Calculated properties

Q: What does PBEsol give for GdBi2O4Cl [P4/mmm] (-2% biaxial strain in the (001) plane)?
A: The net magnetization is 0.88 μ_B/atom.

Task: estimate the r2SCAN result for Mn4SnSe8 [R-3m] (spins ferromagnetic).
Answer: net magnetization 1.08 μ_B/atom

Task: estimate the PET-OMAD-S (machine-learned potential) result for Hf2Si [I4/mcm].
Answer: formation energy per atom -0.80 eV per atom
Experimentally, Hf2Si (I4/mcm) has a formation enthalpy of -188.3 kJ/mol.

Task: estimate the r2SCAN result for BaPbGa4O8 [Pm].
Answer: D_calc 5.695 g/cm3, average nearest-neighbor distance ⟨dNN⟩ 1.929 Å, a 5.285 Å, lattice parameter b 8.763 Å, length of lattice vector c 5.380 Å and angle β between the conventional lattice vectors a and c 118.4 degrees

Q: What does HSE06 give for MgB2GeO6 [R-3] (at 4 GPa)?
A: The volume change is -2.331 %.

Task: estimate the r²SCAN+rVV10 result for MgCd3SSe3 [P3m1] (-4.5% biaxial strain in the (0001) plane).
Answer: average electron effective mass 0.14 m₀

Q: What does PET-OMat-S (machine-learned potential) give for NiCu10Al3 [P3m1] (at 8 GPa)?
A: The average volume per atom is 11.8 Å^3/atom.

Task: estimate the HSE06@PBE result for Ag3AsSe3 [R3c] (+1.5% biaxial strain in the (0001) plane).
Answer: calculated band gap 1.53 eV

Q: What does PET-MAD-S 1.6 (machine-learned potential) give for AgRa2ReO6 [Fm-3m]?
A: The longitudinal wave speed cL in a polycrystal is 3.680 km s⁻¹, the polycrystalline transverse sound velocity is 1.841 km s⁻¹ and the θD from the mean sound velocity is 244.8 K.

Task: estimate the r2SCAN result for Mg3WPd12 [P4/mmm] (at 3 GPa).
Answer: volume change -1.772 %

Task: estimate the r²SCAN+D3(BJ) result for C16H4F6As2S2 [P-1].
Answer: average volume per atom 12.5 Å^3/atom

Task: estimate the PET-OMAD-S (machine-learned potential) result for Pb2CSn [Ama2] (+1.5% biaxial strain in the (001) plane, other dimensions held).
Answer: strain-induced change in total energy 3.264 meV/atom and avg. in-plane stress (+ = tension) 1.269 GPa

Task: estimate the r2SCAN result for ZrGeW2Si2 [Amm2].
Answer: average volume per atom 15.6 Å^3/atom

Q: What does LDA give for CaRhFeAsP [Imm2] (remark: doubtful: it relaxed to a cell whose proportions differ from the given one's by over 8%)?
A: The near-Fermi-level density of states (DOS, window half-width ≈ 0.2 eV) is 0.473 states/eV per atom.

Task: estimate the PBEsol result for cesium hexafluorobromate(V) (CsBrF6) [R-3m].
Answer: calculated Eg (direct) 3.952 eV

Task: estimate the MACE-MPA-0 (machine-learned potential) result for hcp copper [P63/mmc] (+3% biaxial strain in the (0001) plane).
Answer: lowest zone-center optical phonon frequency (negative if imaginary) 113.5 1/cm

Task: estimate the r²SCAN+D3(BJ) result for NbMo3S2Se6 [P3m1].
Answer: 589 nm reflectivity 40.04 %, refractive index n (λ = 589 nm) 4.342, k (589 nm) 0.654, refractive index n (λ = 193 nm) 1.470 and k (193 nm) 2.264

Task: estimate the PET-MAD-S 1.6+D3(BJ) (machine-learned potential) result for silver tetrathioarsenate (Ag3AsS4) [Pmn21] (+4.5% shear strain between [100] and [010]).
Answer: strain-induced change in total energy 1.472 meV/atom and shear stress 0.486 GPa

Task: estimate the BLYP result for HfPtNi4 [F-43m].
Answer: calculated band gap 0.00 eV

Task: estimate the v2-sregTM result for Co3PtCu3 [Imm2].
Answer: near-Fermi-level density of states (DOS, window half-width ≈ 0.2 eV) 0.784 states/eV per atom, spin polarization near EF -58.22 % and max. atomic spin moment ms 1.781 μB

Q: What does rMGGAC give for Ba2CN2H2 [P-3m1]?
A: The average electron effective mass is 1.07 m₀.

Task: estimate the MACE-MPA-0 (machine-learned potential) result for WRh2Ga [I4/mmm].
Answer: G_VRH 84.03 GPa, Hill Young's modulus EH 227.6 GPa, elastic stiffness constant C11 339.7 GPa, elastic stiffness constant C12 256.3 GPa, elastic stiffness constant C13 205.2 GPa and elastic stiffness constant C33 336.9 GPa

Q: What does r2SCAN give for Pd2Cu7Sn3 [Imm2]?
A: The near-Fermi-level density of states (DOS, window half-width ≈ 0.4 eV) is 0.304 states/eV per atom.

Task: estimate the N12-SX result for boron nitride (BN) [Fmm2].
Answer: calculated Eg (direct) 6.008 eV and reciprocal of the direction-averaged inverse hole effective mass 0.903 m₀
When BN (hexagonal (layered), P63/mmc) is measured, the smallest direct gap is 6.42 eV (film, 300 K, photocurrent excitation spectroscopy).

Task: estimate the HSE06 result for Li4Nb4SO7 [Cm] (+0.75% biaxial strain in the (001) plane).
Answer: calculated band gap 2.13 eV

Q: What does HSE06+D3(BJ) give for Ca2CrO3I [P4/nmm]?
A: The net magnetization is 0.43 μ_B/atom.

Task: estimate the TASK result for Y8Pd [P-62m] (-1.6% biaxial strain in the (0001) plane).
Answer: near-Fermi-level density of states (DOS, window half-width ≈ 0.2 eV) 1.057 states/eV per atom

Q: What does r2SCAN give for Ru3Co5 [Cmmm]?
A: The D_calc is 10.17 g/cm3, the average nearest-neighbor distance ⟨dNN⟩ is 2.554 Å, the a is 7.265 Å, the lattice parameter b is 7.335 Å, the length of lattice vector c is 3.664 Å and the mean bond length between the Co site and its 12 nearest neighbours is 2.581 Å.

Task: estimate the PBEsol result for Hf3NbCu4 [P4/mmm].
Answer: near-Fermi-level density of states (DOS, window half-width ≈ 0.2 eV) 1.129 states/eV per atom and spin polarization near EF 1.08 %

Q: What does MACE-MPA-0 (machine-learned potential) give for TaNb2Ru8Co [Cm]?
A: The lowest zone-center optical phonon frequency (negative if imaginary) is 58.76 1/cm.

Q: What does r²SCAN+rVV10 give for LaYMn4Si4 [Cmmm]?
A: The formation energy per atom is -0.61 eV per atom.

Task: estimate the HSE06 result for Ta2IrAl3 [P63/mmc].
Answer: near-Fermi-level density of states (DOS, window half-width ≈ 0.4 eV) 0.386 states/eV per atom